Calculated properties

## C₄Ge₃Si [Cm]
PBEsol results
ΔHf: 0.7 eV per atom

## V5GaGe2 [I4/mcm]
PBEsol results
ΔHf: -0.4 eV per atom

## Sb₄Se₃TeTi₄ [C2]
r²SCAN results
ΔHf: -0.7 eV per atom

## IrLi₄O₄ [I4/m]
r²SCAN results
remark: not the ground state
ΔHf: -1.7 eV per atom

## Nb₅Ru [P4/mmm]
vdW-DF2 results
remark: doubtful: it includes the strain energy of another functional's geometry
ΔHf: -0.1 eV per atom

## CaCsH₄Rb [Cmcm]
MACE-MPA-0+D3(BJ) (machine-learned potential) results
ΔHf: -0.5 eV per atom

## AsFeK [P4/nmm]
SCAN+rVV10 results
remark: doubtful: it includes the strain energy of another functional's geometry
ΔHf: -0.2 eV per atom

## Nb5Ru6Pd [Immm]
PET-OMat-S (machine-learned potential) results
ΔHf: -0.2 eV per atom

## Ga5N2As2Sb [R3m]
r2SCAN+D3(BJ) results
ΔHf: -0.1 eV per atom

## C₃N₃P₂Ti₈ [P3̄m1]
HSE06 results
ΔHf: -1.4 eV per atom

## Re₄Ta₂W [C2/m]
r2SCAN+SOC results
remark: doubtful: it includes the strain energy of another functional's geometry
ΔHf: -0.1 eV per atom

## strontium digermanide (SrGe₂) [R3̄m]
LAK results
remark: doubtful: it includes the strain energy of another functional's geometry
ΔHf: -0.5 eV per atom

## copper antimony disulphide (CuSbS₂) [C2/c]
PBEsol results
ΔHf: -0.2 eV per atom
lab value: CuSbS2 (Pnma): formation enthalpy -127 kJ/mol, or -0.329 eV per atom (at 298 K, by electromotive force measurements)

## As₂GaPd₇ [I4/mmm]
WC results
remark: doubtful: it includes the strain energy of another functional's geometry
ΔHf: -0.4 eV per atom

## cubic AlCs₂F₆Na [Fm3̄m]
HSE06 results
ΔHf: -3.3 eV per atom

## S₂Te₅Zn₇ [R3m]
HSE06 results
ΔHf: -0.7 eV per atom

## CoCuSn₆ [R3̄]
PET-OMat-S (machine-learned potential) results
ΔHf: 0.1 eV per atom

## RhSi₂Ti₂ [P4/mbm]
PBEsol results
ΔHf: -1.0 eV per atom

## Al₃Ge₄Mo₄Si [Imm2]
r2SCAN+rVV10 results
ΔHf: -0.2 eV per atom

## Ge₂Nb₂Si₄W [C2]
AM05 results
remark: doubtful: it includes the strain energy of another functional's geometry
ΔHf: -0.5 eV per atom

## CdHg₄S₂Se₃ [Imm2]
PBEsol results
ΔHf: -0.3 eV per atom

## Ca2AgPdZn [C2/c]
optB88-vdW results
remark: doubtful: it includes the strain energy of another functional's geometry
ΔHf: -0.6 eV per atom

## AsCa₂NZn [P2₁/m]
r²SCAN results
ΔHf: -1.1 eV per atom

## As₃MoPTa₃ [Cm]
HSE06 results
remark: doubtful: it includes the strain energy of another functional's geometry
ΔHf: -0.7 eV per atom